Computed values

With r²SCAN, we obtain for ordered AlSnSe1.5S0.5 [No. 42] (uniaxial strain ∥ [010]: -4.5%) an atomic volume of 25.3 Å³/atom. Calculations on AlSr3O [No. 221] with vdW-DF-C09 yield an atomic volume of 26.7 Å³/atom. Calculations on ferroelectric LiNbO3 [R3c] (at 12 GPa) with HSE yield an atomic volume of 9.7 Å³/atom. In the lab, LiNbO3 (R3c) at ambient pressure shows a volume of 10.62 Å³/atom (diffraction). Calculations on Ca3BSbO3 [P63/mmc] with MACE-MPA-0+D3(BJ) (machine-learned potential) yield an atomic volume of 17.7 Å³/atom. Calculations on AlGa5As4Sb2 [No. 156] with PET-OMAD-S (machine-learned potential) yield an atomic volume of 24.6 Å³/atom. With rev-vdW-DF2, we obtain for ordered W0.5Mo0.5S2 [No. 187] (biaxially strained by +3% in the (0001) plane) an atomic volume of 18.9 Å³/atom. Calculations on SnRu [No. 198] with HISS yield an atomic volume of 16.7 Å³/atom. With MACE-MPA-0 (machine-learned potential), we obtain for Ti2Si2O7 [C2/m] an atomic volume of 11.3 Å³/atom. Calculations on ordered Mg0.5Zn0.5O [No. 12] (pressure: 2.5 GPa) with PET-MAD-S 1.6 (machine-learned potential) yield an atomic volume of 9.4 Å³/atom. With GGA-PBEsol, we obtain for Cd4Hg2S4TeSe [P1] an atomic volume of 26.9 Å³/atom. With GGA-PBEsol, we obtain for Au3Ta [No. 123] an atomic volume of 17.0 Å³/atom. Calculations on CaO [No. 216] with DFT-LDA yield an atomic volume of 16.8 Å³/atom. Experimentally, CaO (Fm-3m) has a volume of 13.95 Å³/atom (298 K, diffraction).